First-principles data

Compound, Space group, Functional, Atomic volume [A^3/atom], observed
Au1 I1 Te2, #51, optB88-vdW, 31.3, volume 30.24 Å³/atom (diffraction)
Mo1 Si6 W2, #69, PET-OMAD-S (machine-learned potential), 13.3, -
Pd3 Ti2, #63, DFT (PBEsol), 15.0, volume 15.33 Å³/atom (diffraction)
N3 Sc2 Y1, #164, DFT (PBE), 12.6, -
Al2 O6 Zn3, #8, DFT-LDA, 10.2, -
Au1 Bi1 Ni2, #225, PET-MAD-S 1.6 (machine-learned potential), 15.8, -
Hf1 Nb1 O8 Ti1 V1, #8, DFT (PBE), 12.8, -
C1 Ge2 Si1, #156, DFT (PBE), 17.0, -
ordered Zn₀.₂₅Cd₀.₇₅S₀.₂₅Se₀.₂₅Te₀.₅, #25, DFT (PBE), 30.2, -
Mg2GeZnO4, P2/m, DFT (PBE), 10.8, -
ordered Al₀.₅InGa₀.₅O₃, #146, DFT (PBEsol), 10.6, -
B6 Ba3 Ge2 O16, #2, MACE-MPA-0 (machine-learned potential), 12.4, "volume 11.74 Å³/atom (293 K, diffraction)"